Mg19SbCN9S2 (P63/mmc)
functional: r2SCAN
shear modulus μ: 61 GPa
Young's modulus: 152 GPa

(10-11)-oriented rhombohedral thallium antimony sulfide surface (R-3m)
functional: r2SCAN+rVV10
surface energy σ: 0.37 J m⁻²

monoclinic Cr3PoTe3 (Cm)
functional: r2SCAN with spin-orbit coupling in second variation
orbital moment mL of the most magnetic atom calculated with r²SCAN: 0.019 μ_B

trigonal beryllium silicon nitride (P3m1)
functional: r2SCAN
atomic volume: 7.5 Å^3/atom
experiment: BeSiN2 (Pna21): volume = 8.36 Å³/atom (diffraction)

monoclinic CeScCdH7 (C2/m)
functional: r2SCAN+rVV10
remark: the magnetic order is undecided
total magnetic moment per atom: 0.10 μB per atom

hexagonal Sn2Ge2Sb5 (P6/mmm)
functional: r2SCAN+rVV10
D_calc: 7.01 g/cm^3
energy relative to competing phases: 244 meV atom⁻¹
cohesion energy: 2.99 eV per atom
DOS at the Fermi level: 0.54 per eV per atom

tetragonal Tl2CdSnTe4 (I-42m)
functional: r2SCAN+rVV10
D_calc: 7.28 g/cm^3
energy relative to competing phases: -16 meV atom⁻¹
cohesion energy: 2.80 eV per atom

Sc2VN3 (Immm), double counting: fixed, bands: pbesol, kelvin: 600
functional: PBEsol+DMFT at 600 K with a fixed double counting, paramagnetic
Eg (DMFT, paramagnetic): 0.0 eV
DMFT mass enhancement: 1.97
Sommerfeld parameter γ per f.u. in dynamical mean-field theory (DMFT): 14.4 mJ/(mol K²)
max. long-lived local moment mz (DMFT, PM phase): 0.89 μ_B
largest unscreened (instantaneous) local moment along one axis within DMFT: 1.89 μ_B

Co2HfO6 (P-31m)
functional: r2SCAN
shear modulus μ: 116 GPa
Young's modulus: 301 GPa

(102)-oriented tetragonal LiCo2MoN4 surface (I-42m)
functional: r2SCAN
work function: 4.70 eV

tetragonal KLiS (P4/nmm)
functional: AFQMC on cohesion (against r2SCAN+rVV10)
AFQMC correction to the cohesive energy: -0.04 eV per atom

monoclinic SrBi2NiSe5 (C2/m)
functional: r2SCAN
atomic volume: 27.2 Å^3/atom

triclinic Tl2Sn2TaO5 (P1)
functional: r2SCAN
atomic volume: 19.7 Å^3/atom

orthorhombic SrY2ZnO5 (Pnma)
functional: r2SCAN
atomic volume: 14.9 Å^3/atom

hexagonal SrCaAu2As2 (P63/mmc)
functional: G0W0@HSE06 with spin-orbit coupling
energy margin of the class assignment at the G0W0 level: 0.02 eV

monoclinic Co2Au2O5 (Cm)
functional: r2SCAN+U
highest magnetic moment on any atom: 0.35 μ_B
saturation magnetic polarisation Js: 0.00 T
magnitude of the spin polarisation of the Fermi-level density of states: 0.00 %
energy gain of the FM state over the most stable alternative spin configuration: -11 meV per magnetic atom

ilmenite-type MnVO3 (P-1), double counting: following, bands: pbesol, kelvin: 600
functional: PBEsol+DMFT at 600 K
share of the density of states projected onto magnetic ions at the poorer edge of that gap: 83 %

monoclinic TlRuO4 (P2)
functional: r2SCAN
total magnetic moment per atom: 0.07 μB per atom

Ni2SiS4 (Fd-3m)
functional: r2SCAN
highest magnetic moment on any atom: 1.36 μ_B
saturation magnetic polarisation Js: 0.00 T
energy gain of the FM state over the most stable alternative spin configuration: -52 meV per magnetic atom

hexagonal GaSb3O6 (P63/mcm)
functional: r2SCAN+rVV10
atomic volume: 19.5 Å^3/atom

tetragonal MgMn2ZnSn2 (P4mm)
functional: r2SCAN
total magnetic moment per atom: 1.24 μB per atom

hexagonal Ba3Ti3O6(BO3)2 (P-62m)
functional: r2SCAN+rVV10
ΔEf: -3.27 eV per atom

tetragonal Ti2RuO6 (P42/mnm)
functional: r2SCAN+U
remark: not an altermagnet
degree of spin polarisation of a current flowing in the best direction: 0.00 %
largest altermagnetic splitting between spin-up and spin-down bands: 0.00 eV
avg. altermagnetic splitting ΔE_avg: 0.000 eV

monoclinic Mg3NTe2 (Cm)
functional: r2SCAN+rVV10
total magnetic moment per atom: 0.00 μB per atom

monoclinic iron(III) oxide (C2/c)
functional: r2SCAN+U
total magnetic moment per atom: 0.50 μB per atom
experiment: Fe2O3 (γ): saturation moment per atom = 0.46 μB

monoclinic strontium dicarbide (P2)
functional: PBEsol
ΔEf: 0.04 eV per atom
experiment: SrC2 (tetragonal, I4/mmm): formation enthalpy = -84.5 kJ/mol, or -0.292 eV/atom (298 K)

SrO2 (Pa-3)
functional: r2SCAN
D_calc: 4.17 g/cm^3
energy relative to competing phases: 110 meV atom⁻¹
cohesion energy: 4.48 eV per atom
experiment: SrO2 (tetragonal, I4/mmm): density = 4.78 g/cm³ (298 K)

(22-1)-oriented monoclinic Mg3Te2Se surface (Cc)
functional: r2SCAN+rVV10
surface energy σ: 0.62 J m⁻²

tetragonal La2CuMnAsO2Te (P4/nmm)
functional: r2SCAN
highest magnetic moment on any atom: 3.93 μ_B
saturation magnetic polarisation Js: 0.00 T
energy gain of the FM state over the most stable alternative spin configuration: -467.6 meV per magnetic atom

sodalite-type magnesia, ISPIN = 1
functional: r2SCAN+U
D_calc: 2.32 g/cm^3
experiment: MgO (Fm-3m): density = 3.58 g/cm³ (Irtran 5)

hexagonal ReBe2 (P6/mmm)
functional: r2SCAN
D_calc: 11.67 g/cm^3
cohesion energy: 5.21 eV per atom
DOS at the Fermi level: 0.334 per eV per atom
experiment: ReBe2 (P63/mmc): density = 11.632 g/cm³ (X-ray density)

cubic V3Co2Si (Fd-3m)
functional: r2SCAN
highest magnetic moment on any atom: 0.81 μ_B
saturation magnetic polarisation Js: 0.64 T
magnitude of the spin polarisation of the Fermi-level density of states: 98 %
energy gain of the FM state over the most stable alternative spin configuration: 14 meV per magnetic atom